## AlBN2, (010) slab, ~10 Å thick, indexed on the ordered crystal's axes
PBE results
E_vac − E_VBM: 5.23 eV

## baddeleyite O2Ti, (001) face, 10.0 Å thick film
r2SCAN results
E_vac − E_VBM: 8.02 eV
experiment: O2Ti (P42/mnm): ionisation energy 7.57 eV (single crystal, (001) face, UPS work function plus XPS valence-band edge)